First-principles data

When BaTe (Fm-3m) is measured, the volume is 42.62 Å³/atom (diffraction). rock-salt BaTe in Fm-3m was studied in RPBE, where its volume equals 46.0 Å³/atom.
In the lab, As2O5 (P212121) shows a volume of 12.07 Å³/atom (diffraction). Within LAK, As2O5 in P212121 is found to have a volume of 12.4 Å³/atom.
In the lab, LiCuVO4 (Imma) shows a volume of 10.26 Å³/atom (diffraction). distorted inverse spinel lithium copper vanadate was studied in hybrid DFT (HSE06), where its volume equals 10.3 Å³/atom.
As measured, ThN (Fm-3m) has a volume of 17.07 Å³/atom (diffraction). rock-salt thorium mononitride in No. 225 was studied in DFT-PBEsol, where its volume equals 16.9 Å³/atom.